| formula | space group | method | result | experiment |
|---|---|---|---|---|
| HfNbP | P-62m | hybrid DFT (HSE06) | DOS within ~0.2 eV of EF 0.785 states/eV per atom | - |
| SnZr4C2Sb | P-6m2 | DFT (PBEsol) | electron-phonon resistivity at 300 K 25.0 micro-ohm cm | - |
| 3R β-CuCNS | R3m | B1WC | computed minimum direct energy gap 3.700 eV | CuCNS (rhombohedral beta-CuCNS, R3m): smallest direct gap = 3.84 eV (film, UV-vis absorption) |
| Li2CS3 | P21/m | vdW-DF2 | computed minimum direct energy gap 1.601 eV | - |